{"formula": "Ga4As2PBi", "sg": "P-42m, tetragonal", "xc": "LDA", "volume [Å³ per atom]": 23.8}
{"formula": "ordered HfSSe0.5Te0.5", "sg": "Pm, monoclinic", "xc": "PET-OMat-S+D3(BJ) (machine-learned potential)", "volume [Å³ per atom]": 24.3}
{"formula": "Zr6MnAu", "sg": "Cmmm, orthorhombic", "xc": "PBEsol", "volume [Å³ per atom]": 19.7}
{"formula": "MgZrO3", "sg": "R-3, rhombohedral", "xc": "MACE-MPA-0 (machine-learned potential)", "volume [Å³ per atom]": 12.1}
{"formula": "CsPO2H2", "sg": "Pnma, orthorhombic", "xc": "HSE06", "volume [Å³ per atom]": 19.6, "experiment": "volume 18.31 Å³/atom (298 K, diffraction)"}
{"formula": "ThRuSi3", "sg": "I4mm", "xc": "r2SCAN+SOC", "volume [Å³ per atom]": 17.7}
{"formula": "SrSnF6", "sg": "Fm-3m, cubic", "xc": "r²SCAN", "volume [Å³ per atom]": 21.0}
{"formula": "BaRuTeO6", "sg": "P312, trigonal", "xc": "SevenNet-l3i5 (machine-learned potential)", "volume [Å³ per atom]": 15.9}
{"formula": "BaCaCdAs2", "sg": "Cmc21", "xc": "HSE06", "volume [Å³ per atom]": 28.5}
{"formula": "LaBiTe", "sg": "Pnma, orthorhombic", "xc": "PET-OMAD-S (machine-learned potential)", "volume [Å³ per atom]": 32.0}
{"formula": "HfSe4", "sg": "P4/mcc, tetragonal", "xc": "HSE06", "volume [Å³ per atom]": 24.6}
{"formula": "Sc4TaP5", "sg": "Immm", "xc": "MACE-MPA-0 (machine-learned potential)", "volume [Å³ per atom]": 17.8}